Simulation summary

Crystal; Symmetry; System; experiment; Theory; Remark; Result
LuHg3; P63/mmc; -; -; r²SCAN+rVV10; -; "photon-energy span of the hyperbolic band 0.00 eV; CIE 1976 a,b chroma 6; CIE 1976 lightness (L*) 87; colour coordinate a* 3; b* (yellowness/blueness) 5; minimum principal-axis plasma energy ħω_p,min 5.78 eV"
Ba4Hg2Te3; P-3m1; -; -; r²SCAN+rVV10; -; net magnetic moment μ 0.00 μ_B/atom
CaHgO2; R-3m; -; -; G0W0 with spin-orbit coupling; -; calculated Eg 4.31 eV
BaCN2; R-3m, No. 166; -; BaCN2 (phase not stated): formation enthalpy = -63.6 kcal/mol (298 K); r2SCAN meta-GGA; -; formation energy per atom -0.93 eV/atom
LaAu2; P6/mmm, No. 191; -; -; r2SCAN meta-GGA; -; calculated Eg 0.00 eV
Tl2MgZrS4; C2/c, No. 15; -; -; HSE06 hybrid DFT; -; calculated Eg 1.35 eV
BiSbTeS2; Pnma, No. 62; -; -; r²SCAN, of the electrons alone, at long wavelengths; -; "birefringence δ 0.914; index of refraction (n) 3.562"
TiS; P6_3/mmc, No. 194; -; -; linear response in PBEsol; -; electron-phonon mass enhancement parameter λ 0.43
MoPb12S2; R3m, No. 160; -; -; r²SCAN+rVV10; -; "current spin polarisation (positive for majority spin) 0.0 %; rms group velocity of electrons at the Fermi energy 10.56 10⁵ m/s; ωp,min over all directions 1.59 eV; ρλ product 12.0 10⁻¹⁶ Ω m²; best-axis resistivity scaling figure of merit ρ0 × λ 8.3 10⁻¹⁶ Ω m²; ρλ along the worst axis 112.8 10⁻¹⁶ Ω m²"
Na2Au; I4/mcm, No. 140; -; -; DFT (PBEsol); -; "electron-phonon resistivity at 300 K along the direction of highest conductivity 2.00 μΩ·cm; ρ_max/ρ_min over crystal directions 5.14; phonon-limited electrical resistivity at 77 K from the Ziman formula 0.90 μΩ·cm; temperature coefficient of the phonon-limited resistivity at 300 K 0.345 % per K; Drude relaxation time at 300 K 33.1 fs; PBEsol plasma energy 5.85 eV"
Cu2GaAlTe4; I-42m, No. 121; -; Cu2GaAlTe4 (alloy, I-42d): band gap = 1.45 eV (nanostructure); r2SCAN meta-GGA; -; calculated Eg 0.50 eV
WMoB2; I4_1md, No. 109; -; -; r2SCAN meta-GGA; -; V/N 10.3 Å^3/atom
NaB2AsO6; R-3, No. 148; -; -; HSE06 hybrid DFT; -; calculated Eg 5.84 eV
K3OI; Pm-3m; -; -; HSE06 hybrid DFT; -; calculated Eg 2.37 eV
YIrC2; Amm2, No. 38; -; -; linear response in PBEsol; -; electron-phonon mass enhancement parameter λ 0.39
SrCa2(O2)3; C2, No. 5; -; -; r2SCAN meta-GGA; without LO-TO splitting; highest phonon wavenumber at q = 0 (without LO–TO splitting) 897 1/cm
wurtz-stannite AgCd2GaSe4; -; -; -; HSE06+D3; -; formation energy per atom -0.61 eV/atom
CaAlH; P4/nmm, No. 129; -; -; r2SCAN meta-GGA; -; V/N 19.6 Å^3/atom
KLaSn2O6; Pmn21; -; -; r2SCAN meta-GGA; -; "crystal density 6.39 g/cm³; ΔE vs. competing phases 35 meV per atom; cohesive energy 5.18 eV/atom"
Ba2FeTaO6; Fm-3m, No. 225; -; -; HSE06 hybrid DFT; -; calculated smallest direct band-gap energy Eg,dir 3.47 eV
SrZnO2; Pnma, No. 62; -; volume = 13.90 Å³/atom (diffraction); r2SCAN meta-GGA; -; V/N 13.7 Å^3/atom
K2TaSbO6; R-3m, No. 166; -; -; r2SCAN meta-GGA; without LO-TO splitting; highest phonon wavenumber at q = 0 (without LO–TO splitting) 906 1/cm
ScH; P4/nmm, No. 129; -; -; vdW-DF3-opt2; -; "crystal density 2.89 g/cm³; ΔE vs. competing phases 64 meV per atom; density of states at the Fermi energy 0.69 per eV per atom"
NbMoSn; Cmcm; -; -; r2SCAN meta-GGA; -; V/N 18.2 Å^3/atom
Cs2MgH4; C2/m; -; -; DD-r²SCANH with spin-orbit coupling; -; calculated Eg 6.17 eV
LiBaF3; Pm-3m, No. 221; -; band gap = 9.8 eV; r²SCAN+rVV10; -; calculated smallest direct band-gap energy Eg,dir 7.37 eV
InS; Pnnm, No. 58; -; band gap = 1.9 eV (single crystal, 300 K, optical measurements); HSE06 hybrid DFT; -; calculated Eg 2.20 eV
FrUTaO6; P2_1, No. 4; temperature: 300; -; r2SCAN meta-GGA; -; "maximum directional lattice thermal conductivity at 300 K from the Boltzmann transport equation with r2SCAN 1.50 W/(m·K); lattice contribution to the thermal conductivity at 300 K (directional average, single isotope per element, r2SCAN + BTE) 1.45 W/(m·K); four-phonon (4ph) share of scattering among the phonons responsible for heat transport at 300 K from the Peierls–Boltzmann equation in r2SCAN 11 %; Λ at κ_cum/κL = 0.5 (r2SCAN phonon BTE, 300 K) 4.6 nm; a-axis lattice thermal conductivity at 300 K (r2SCAN, phonon BTE) 1.44 W/(m·K); κph(300 K) parallel to b from the Peierls–Boltzmann equation at the r²SCAN level 1.50 W/(m·K)"
Ti2Au2Cd9; I4/mmm; -; -; r²SCAN+rVV10; -; V/N 19.8 Å^3/atom
NaAuSe; Pmma, No. 51; -; -; r²SCAN+rVV10; -; "crystal density 6.56 g/cm³; cohesive energy 3.20 eV/atom"
K2BrClF2; C2/m, No. 12; -; -; r²SCAN+rVV10; -; formation energy per atom -1.99 eV/atom
Te2SO7; Pmn2_1, No. 31; -; density = 4.61 g/cm³ (calculated from X-ray cell); r²SCAN+rVV10; -; "crystal density 4.65 g/cm³; ΔE vs. competing phases -45 meV per atom; cohesive energy 4.07 eV/atom"